Calculated properties

* tetragonal ordered BiOBr0.5I0.5 [No. 99]: PBEsol+D3(BJ) theoretical E_g 1.40 eV [experimental value: BiOBr0.5I0.5 (alloy, P4/nmm): band gap = 1.81 eV (diffuse-reflectance absorption edge)]
* rhombohedral PbSnTe2 [No. 166], (11-20)-oriented surface, 9.0 Å thick: DFT (r2SCAN) theoretical E_g 0.87 eV
* tetragonal YbFe4Ge2 [No. 136], (100)-oriented surface, 3.5 Å thick: HSE03 theoretical E_g 0.00 eV
* triclinic CuS2C2O6F6 [No. 2], 2D sheet, 1 layer thick: HSE06+D3(BJ) theoretical E_g 3.90 eV
* Rb2CdFCl3 [Immm]: HSE12s theoretical E_g 5.12 eV
* trigonal La3Bi2Se [No. 164], (10-10)-oriented surface, 7.8 Å thick: DFT (r2SCAN) theoretical E_g 0.00 eV
* tetragonal Sr2Pt4Si3 [No. 119]: hybrid DFT (HSE06) theoretical E_g 0.00 eV
* cubic ordered MnRuRhSi0.25Ge0.75 [No. 215]: DFT-PBEsol theoretical E_g 0.00 eV
* RuAl3 [P42/mnm]: hybrid DFT (HSE06) theoretical E_g 0.53 eV
* rhombohedral PbSnPo2 [No. 166], (11-20)-oriented surface, 9.2 Å thick: hybrid DFT (HSE06) theoretical E_g 0.73 eV
* Y2ZrIr3 [P63/mmc]: HSEsol theoretical E_g 0.00 eV
* cubic FeRhCoGa [No. 216], (110)-oriented surface, 4.1 Å thick: HISS theoretical E_g 0.00 eV
* monoclinic Hf3Ti2TaN6 [No. 12]: hybrid DFT (HSE06) theoretical E_g 0.00 eV
* monoclinic Y4Pt6ZnPdCd4 [No. 8]: DFT (r2SCAN) theoretical E_g 0.00 eV
* monoclinic Mn3FeB4 [No. 6]: PBEsol+DMFT theoretical E_g 0.00 eV
* V7Co [I4/mmm], (100) surface, 10.3 Å film: DFT-PBEsol theoretical E_g 0.00 eV